DFT results

monoclinic NaC2Se2 [C2/m, no. 12] | r²SCAN | mean atomic volume 25.1 Å3/atom
B19 PtV [Pmma, no. 51], under uniaxial strain of +1.6% in the [010] direction | HSE | mean atomic volume 13.9 Å3/atom [experiment: unstrained PtV (P4/mmm): volume = 14.08 Å³/atom (diffraction)]